DFT results

ScCoPtAg in Pmmm by r2SCAN+rVV10 => volume 15.4 Å³/atom
B6 Ta2 W1 in R-3m by AM05 => volume 8.9 Å³/atom
Au5 Ba1 in F-43m by LDA => volume 20.1 Å³/atom; vs experimental value: Au5 Ba1 (P6/mmm): volume 21.23 Å³/atom (diffraction)
Ga3 Ge4 Pt4 Zn1 in P-43m by HSE06 => volume 17.7 Å³/atom
Br1 Cl1 I2 Sr2 in Cm by r2SCAN+rVV10 => volume 40.3 Å³/atom
Ta2SiGe3 in C2 by r²SCAN => volume 15.8 Å³/atom
Ta4Rh in I4/m by SevenNet-l3i5 (machine-learned potential) (remark: doubtful: it relaxed to a cell whose proportions differ from the given one's by over 8%) => volume 17.6 Å³/atom
Cd1 K2 S4 Sn1 in C2 by SevenNet-l3i5 (machine-learned potential) => volume 29.9 Å³/atom